Q: What does PBE+D3(BJ) give for LaBiAl2O6 (P42/mcm, #132)?
A: The calculated E_gap is 2.73 eV.

In the lab, unstrained MnZn (Pm-3m) shows a volume of 14.47 Å³/atom (diffraction).
Task: estimate the PET-OMat-S (machine-learned potential) result for MnZn (Pm-3m, #221) (biaxial ε∥ = +1%, (110) plane).
Answer: atomic volume 13.8 Å³/atom

Q: What does r2SCAN+D3(BJ) give for CSi2O6 (C222, #21)?
A: The conduction-band effective mass is 0.53 m0.

Task: estimate the PBE+D3(BJ) result for In2Ga6Se5S3 (P3m1, #156) (under uniaxial strain of -1.6% in the [11-20] direction).
Answer: atomic volume 24.3 Å³/atom

Q: What does PW91 give for Ru6Ge2Si (P-6, #174) (ε_biax = +1% in the (0001) plane, all other strains zero)?
A: The near-Fermi-level density of states (DOS, window half-width ≈ 0.2 eV) is 0.855 states/eV per atom, the strain energy is 4.416 meV atom⁻¹ and the average in-plane stress (tensile positive) is 4.729 GPa.

Task: estimate the RPBE result for Zr3VN4 (Pm-3m, #221) (ε_biax = +1% in the (001) plane, all other strains zero).
Answer: net spin moment 0.00 μB/atom

Q: What does DFT (r2SCAN) give for CsRbZrF6 (P-3m1) (+1.5% uniaxial strain along [1-100])?
A: The strain energy is 0.252 meV atom⁻¹ and the uniaxial stress σ (positive in tension) is 0.493 GPa.

Q: What does rev-vdW-DF2 give for MoSeS (P-3m1) (-0.8% biaxial strain in the (0001) plane)?
A: The atomic volume is 18.9 Å³/atom.

Q: What does LAK give for rock-salt TiN (Fm-3m, #225) (biaxial ε∥ = -1%, (110) plane)?
A: The near-Fermi-level density of states (DOS, window half-width ≈ 0.2 eV) is 0.385 states/eV per atom and the Fermi-surface average of vF is 7.672 10⁵ m/s.

Q: What does DFT (PBEsol) give for CsKFCl (P4/mmm, #123) (remark: without LO-TO splitting)?
A: The top zone-centre optical mode is 205 cm-1.

Q: What does PET-OMat-S (machine-learned potential) give for GeSi3O8 (C2/m) (+1% biaxial strain in the (001) plane)?
A: The atomic volume is 8.5 Å³/atom.

Q: What does DFT (PBE) give for ScAlN2 (P-6m2, #187)?
A: The a-axis lattice constant is 3.541 Å, the lattice parameter c is 4.376 Å, the ρ is 3.492 g/cc and the average nearest-neighbor distance is 2.045 Å.

Q: What does HSEsol give for Sr2MgReO6 (Fm-3m, #225)?
A: The maximum local spin moment is 0.486 μB.

Q: What does PET-OMat-S (machine-learned potential) give for Fe5Si3 (P63/mcm) (-1.2% biaxial strain in the (0001) plane)?
A: The strain energy is 4.033 meV atom⁻¹ and the average in-plane stress (tensile positive) is -4.779 GPa.

Q: What does PET-OMat-S (machine-learned potential) give for TiCoAl4 (R-3m, #166)?
A: The E_f is -0.04 eV per atom.

Q: What does PBE0@PBE give for SnSSe (P3m1, #156) (ε_biax = +2.4% in the (0001) plane, all other strains zero)?
A: The calculated smallest valence-to-conduction band gap at the same k-point is 2.000 eV.

Q: What does MACE-MPA-0 (machine-learned potential) give for YTi2CoH6 (Amm2) (remark: without LO-TO splitting)?
A: The top zone-centre optical mode is 1492 cm-1.

Task: estimate the MACE-MPA-0 (machine-learned potential) result for Ga5N2P3 (Imm2).
Answer: isotropic shear modulus μ (Hill approximation) 42.44 GPa and modulus of elasticity (Hill average) 108.1 GPa

Q: What does DFT (PBEsol) give for CoAl (P213, #198) (biaxial ε∥ = +1.2%, (111) plane)?
A: The atomic volume is 11.9 Å³/atom.

Q: What does DFT (PBEsol) give for Li8GeO6 (R-3, #148)?
A: The ρ is 3.089 g/cc, the average nearest-neighbor distance is 1.916 Å, the a-axis lattice constant is 5.331 Å, the lattice parameter c is 14.69 Å and the average nearest-neighbor distance at the 6-coordinate Ge site is 1.957 Å.

Task: estimate the DFT (r2SCAN) result for a 2D slab of SiTe2 (remark: doubtful: it includes the strain energy of another functional's geometry).
Answer: E_f 0.07 eV per atom

Q: What does DFT (PBEsol) give for a 2D slab of W2S3Se?
A: The calculated smallest valence-to-conduction band gap at the same k-point is 1.870 eV.

Task: estimate the DFT (PBEsol) result for AuAg4In3 (P-6m2).
Answer: a-axis lattice constant 3.044 Å, lattice parameter c 19.54 Å, ρ 10.30 g/cc and average nearest-neighbor distance 2.893 Å

Q: What does DFT (PBE) give for Sr2TiSnO6 (P4/mmm, #123) (remark: doubtful)?
A: The hole effective mass mh* harmonically averaged over directions is 1.138 m0.